DFT results

Bi2Ag2Sr [P4/nmm] was studied in r²SCAN+rVV10, where its atomic volume equals 27.8 Å³/atom.
Within r²SCAN+rVV10, Pd5Rh [P-3m1] is found to have an E_form of 0.03 eV per atom.
Cs3GaSe3 [P21/c] was studied in r²SCAN, where its high-frequency dielectric constant ε_∞ (r2SCAN) equals 3.84.
HfSc4N5(010) surface [Immm] was studied in r²SCAN, where its surface energy per unit area equals 1.46 J/m2.
Within r²SCANh, Y27GeN26 [Fm-3m] (remark: the magnetic order is undecided) is found to have a total magnetic moment per atom of 0.01 Bohr magnetons per atom.
Within r²SCAN+rVV10, half-Heusler BiPdLa is found to have a shear modulus μ of 36 GPa and an E-modulus of 95 GPa. Experimentally, it has a Young's modulus of 83 GPa (half-Heusler, polycrystal, PEM).
Within r²SCAN+rVV10, La4SiTe3 [I4/mmm] (remark: 83% if the elements aren't told apart) is found to have an area fraction of the dominant facet family in the Wulff shape of 55 %.
Within r²SCAN, InCuDy [P-62m] is found to have a shear modulus μ of 45 GPa and an E-modulus of 115 GPa.
Within HSE06, BaCu3S3 [Cmcm] is found to have an E_form of -0.83 eV per atom.
Within r²SCAN+D4, Nb5S2 [I4/mmm] is found to have a Wulff shape elongation of 1, a Wulff shape flatness of 5.82, an area fraction of the dominant facet family in the Wulff shape of 74 %, a weighted surface energy of the Wulff shape of 0.66 J/m2, an energy of formation of a 5 nm nanocrystal of -0.529 eV per atom and a sphericity of the Wulff shape of 0.58.
Mn8Ge [Fmmm] was studied in r²SCAN, where its Wulff shape elongation equals 1, its Wulff shape flatness equals 1.049, its area fraction of the dominant facet family in the Wulff shape equals 23 %, its weighted surface energy of the Wulff shape equals 1.52 J/m2, its energy of formation of a 5 nm nanocrystal equals 0.130 eV per atom and its sphericity of the Wulff shape equals 0.96.
Within r²SCAN, PtNi7 [Fm-3m] is found to have a shear modulus μ of 98 GPa and an E-modulus of 255 GPa.
Within GGA-PBEsol, interstitial F in Ni5Ge2 [P63cm] is found to have a total magnetic moment of the cell with one extra F atom relative to the pristine cell of 0.00 μB.
weberite-type Na2Te2O7 was studied in r²SCAN, where its total magnetic moment per atom equals 0.00 Bohr magnetons per atom.
Within evGW0, chalcopyrite magnesium silicon arsenide is found to have a computed band gap of 2.17 eV. In the lab, it shows an optical gap of 1.83 eV (at an unstated temperature).
Within r²SCAN, SrCuO2 [Cmcm] is found to have an E_form of -1.94 eV per atom.